According to optB88-vdW, hexagonal Ti3SiN2 in P6_3/mmc, No. 194 (on the lattice of Ti3GeN2) has a density of electronic states g(E) within roughly 0.4 eV on either side of the Fermi level of 0.435 states/eV per atom. At the OFR2 level, Pd2AuZn3 in P4/mmm (at 2.5 GPa) shows a density of electronic states g(E) within roughly 0.2 eV on either side of the Fermi level of 0.268 states/eV per atom. According to MACE-MPA-0 (machine-learned potential), tetragonal Cu2NiIn in P4/mmm, No. 123 has a heat of formation of -0.02 eV per atom. According to r²SCAN, infinite-layer CaCuO2 (+1.5% uniaxial strain along [110], other dimensions held) has an average nearest-neighbour interatomic distance of 2.072 angstrom, a shortest bond length from O to its first coordination sphere of 1.931 angstrom and a longest O–neighbour distance in the first coordination sphere of 1.931 angstrom. According to SevenNet-l3i5+D3(BJ) (machine-learned potential), Cu2HgTiSSe3 in Cm (+4.5% shear strain between [001] and [010]) has an E_strain of 1.630 meV/atom and a σ_shear of 0.517 GPa. At the MACE-MPA-0 (machine-learned potential) level, ZnAu2Al in P4/mmm shows an elastic stiffness constant C11 of 153.5 GPa, an elastic stiffness constant C12 of 82.92 GPa, an elastic stiffness constant C13 of 118.2 GPa, an elastic stiffness constant C33 of 127.7 GPa and an elastic stiffness constant C44 of 31.08 GPa. At the PBEsol level, hexagonal ordered Rb0.5Cs0.5InSe2 in P-6m2, No. 187 shows a cell volume per atom of 29.0 Å^3/atom. At the PBEsol level, tetragonal ordered CuGe0.5Si0.5As2 in I-42m, No. 121 shows a bulk modulus B of 80 GPa. At the r²SCAN level, cubic Ba4Ag in Pm-3m, No. 221 shows a cell volume per atom of 59.2 Å^3/atom. According to evGW@r²SCAN, orthorhombic ordered Sn0.5Si0.5HfO4 in Cmmm, No. 65 (on the lattice of SnGe2SiO8) has a calculated E_gap of 5.18 eV. At the LDA level, orthorhombic Sc2CuRh3Si4 in C222, No. 21 (remark: doubtful: it includes the strain energy of another functional's geometry) shows a heat of formation of -0.92 eV per atom. At the HSE06 level, hexagonal Hf2GaN in P6_3/mmc, No. 194 (+0.5% uniaxial strain along [1-100]) shows a cell volume per atom of 15.5 Å^3/atom. At the MACE-MPA-0 (machine-learned potential) level, trigonal ordered LiSe0.75S0.25 in P3m1, No. 156 (+5.4% shear strain between [0001] and [11-20]) shows an E_strain of 0.096 meV/atom and a σ_shear of -0.004 GPa. According to r²SCAN, CoRh2Zn in P4/mmm has a heat of formation of -0.23 eV per atom. At the HSE06 level, tetragonal ordered Sr0.25Ca0.75S in P4/mmm, No. 123 shows a calculated E_gap of 3.43 eV. According to PBEsol, tetragonal Hf2PdAu3 in P4mm, No. 99 has a density of electronic states g(E) within roughly 0.2 eV on either side of the Fermi level of 0.292 states/eV per atom, a G_H of 69.42 GPa, an E_VRH of 184.8 GPa, an elastic stiffness constant C11 of 223.6 GPa, an elastic stiffness constant C12 of 174.9 GPa and an elastic stiffness constant C13 of 127.0 GPa. At the PBEsol level, Hf2Sn in Cmmm (-1% biaxial strain in the (100) plane) shows a minimum optical phonon frequency ω_min at the Γ point (imaginary modes negative) of 84.37 cm^-1. At the SevenNet-l3i5 (machine-learned potential) level, rhombohedral Bi2CrAlO6 in R3, No. 146 shows an elastic stiffness constant C44 of 59.88 GPa, an isotropic Poisson ratio (VRH) of 0.272, a longitudinal sound velocity v_l (polycrystalline) of 4.975 km/s, an isotropic aggregate V_S of 2.785 km/s and a θ_D from elastic constants of 404.1 K. In the lab, unstrained Ga2S3 (Cc) shows a volume of 21.34 Å³/atom (294 K, diffraction). According to LDA, Ga2S3 in Imm2 (+0.5% biaxial strain in the (001) plane) has a cell volume per atom of 20.7 Å^3/atom. At the HSE06 level, trigonal HfZrC in P3m1, No. 156 shows a calculated E_gap of 0.00 eV. Experimentally, unstrained Ba2LaRuO6 (P-1) has an ordered moment of 1.96 μB (powder, for Ru, neutron diffraction). According to B1WC, rhombohedral Ba2LaRuO6 in R-3, No. 148 (+1% uniaxial strain along [0001]) (remark: not the ground state) has a largest atomic spin magnetic moment of 2.103 μB. According to vdW-DF-cx, tetragonal MoIr4Al3 in P4/mmm, No. 123 has a density of electronic states g(E) within roughly 0.2 eV on either side of the Fermi level of 0.708 states/eV per atom. According to PBEsol, Ca2BiSb2 in Immm (+2.4% biaxial strain in the (100) plane) has a cell volume per atom of 30.1 Å^3/atom. At the SevenNet-0 (machine-learned potential) level, monoclinic CaInGe in C2/m, No. 12 shows a minimum optical phonon frequency ω_min at the Γ point (imaginary modes negative) of 43.42 cm^-1. At the r²SCAN level, monoclinic PbGe9 in Cm, No. 8 shows a density of electronic states g(E) within roughly 0.2 eV on either side of the Fermi level of 0.031 states/eV per atom. According to r²SCAN, orthorhombic In4GaP4Bi in Imm2, No. 44 has a cell volume per atom of 26.8 Å^3/atom. According to rVV10, Y2LuF3Br6 in C2/m has an electron band mass of 0.69 m_0. According to LDA, cubic Ti6In2O in Fm-3m, No. 225 has a minimum optical phonon frequency ω_min at the Γ point (imaginary modes negative) of 117.2 cm^-1. At the HSE06 level, orthorhombic CaVO3 in Cmcm, No. 63 shows a heat of formation of -2.95 eV per atom. According to PET-OMat-S (machine-learned potential), hexagonal TiAgAl in P6_3/mmc, No. 194 has an elastic stiffness constant C44 of 44.26 GPa, an isotropic Poisson ratio (VRH) of 0.282, a longitudinal sound velocity v_l (polycrystalline) of 5.446 km/s, an isotropic aggregate V_S of 3.001 km/s and a θ_D from elastic constants of 389.1 K. According to LC-ωPBE, cubic CaPdF6 in Fm-3m, No. 225 (+1% biaxial strain in the (111) plane) has a calculated E_gap of 10.18 eV. According to HSE12, triclinic ZnInAlSeTe3 in P1, No. 1 (remark: doubtful) has an electron band mass of 0.18 m_0.